Simulation summary

* Sc2Rb2F4BrCl3 in I4mm, No. 107: PBEsol volume per atom 23 Å^3/atom
* SiO2 in Cc, No. 9, -0.8% biaxial strain in the (010) plane: r2SCAN volume per atom 15 Å^3/atom [measured: unstrained SiO2 (Cc): volume = 14.74 Å³/atom (diffraction)]